We ran PET-OMat-S (machine-learned potential) on rhombohedral aluminum fluoride (ε_biax = -3% in the (0001) plane) and found that its average volume per atom is 11 A^3/atom. When unstrained AlF3 (R-3c) is measured, the volume is 10.90 Å³/atom (diffraction). We ran PET-OMAD-S (machine-learned potential) on SrZnAsF in P4/nmm and found that its arithmetic mean of the Voigt and Reuss shear moduli is 31.16 GPa, its Young's modulus (Voigt–Reuss–Hill average) is 78.98 GPa, its C11 is 123.5 GPa, its C12 is 25.77 GPa, its C13 is 36.96 GPa and its C33 is 73.37 GPa. We ran HSE06 on calcium magnesium nitride (CaMg2N2) in P-3m1 ((0001) in-plane biaxial strain of -2.4%, no out-of-plane cell relaxation) and found that its computed minimum direct band gap is 3.623 eV. Experimentally, unstrained CaMg2N2 (P-3m1) has a band gap of 3.25 eV (powder, optical reflectance). When barium hexafluorogermanate (BaGeF6) in R-3m is calculated with r2SCAN, the arithmetic mean of the Voigt and Reuss shear moduli is 28.56 GPa, the Young's modulus (Voigt–Reuss–Hill average) is 74.15 GPa, the C11 is 107.9 GPa, the C12 is 43.81 GPa and the C13 is 29.31 GPa.